{"compound": "Ta2ZnAl", "space_group": "Amm2", "system": "+2% biaxial strain in the (001) plane", "method": "HSEsol", "volume [Å³/atom]": 16.4}
{"compound": "BaZrPt", "space_group": "P4/nmm", "method": "optB88-vdW", "volume [Å³/atom]": 28.7}
{"compound": "Sc2ZnIn", "space_group": "Fm-3m", "method": "PET-OMat-S (machine-learned potential)", "volume [Å³/atom]": 20.8}
{"compound": "PdAu", "space_group": "R-3m", "method": "EAM (force field)", "volume [Å³/atom]": 15.8}
{"compound": "NaYO2 (sodium yttrium oxide)", "space_group": "P6_3/mmc", "system": "uniaxial [11-20] strain of +1%", "method": "TM", "volume [Å³/atom]": 14.0, "measured": "unstrained NaYO2 (C2/c): volume = 13.62 Å³/atom (diffraction)"}
{"compound": "ordered Mg0.5Cd0.5Te0.75S0.25", "space_group": "Cm", "method": "DFT (PBEsol)", "volume [Å³/atom]": 30.8}
{"compound": "GaB4As2P2Sb", "space_group": "P1", "method": "DFT (PBEsol)", "volume [Å³/atom]": 15.0}
{"compound": "Hf4NbVC6", "space_group": "C2/m", "method": "SOGGA11", "volume [Å³/atom]": 11.9}
{"compound": "Ba2MgSe2Cl2", "space_group": "I4/mmm", "method": "r2SCAN meta-GGA", "volume [Å³/atom]": 30.6}
{"compound": "ordered Mg0.5Zn0.5Se0.25Te0.75", "space_group": "P-4m2", "method": "DFT-LDA", "volume [Å³/atom]": 28.5}
{"compound": "Sc2YN3", "space_group": "P-3m1", "method": "DFT (PBEsol)", "volume [Å³/atom]": 12.2}
{"compound": "Ti4BC3", "space_group": "Cm", "method": "DFT (PBEsol)", "volume [Å³/atom]": 9.5}
{"compound": "Zn2As3Br", "space_group": "C2/c", "method": "r2SCAN+D3(BJ)-ATM", "volume [Å³/atom]": 22.3}
{"compound": "ordered Hf0.5Zr0.25Ti0.25O2", "space_group": "Cmm2", "system": "(001) plane strained biaxially by +2.4%", "method": "HSEsol", "volume [Å³/atom]": 12.2}
{"compound": "ordered MoS1.5Te0.5", "space_group": "Pm", "method": "rev-vdW-DF2", "volume [Å³/atom]": 20.3}
{"compound": "9R-barium metasilicate", "system": "(11-20) plane strained biaxially by +2.4%", "method": "r2SCAN meta-GGA", "volume [Å³/atom]": 12.3}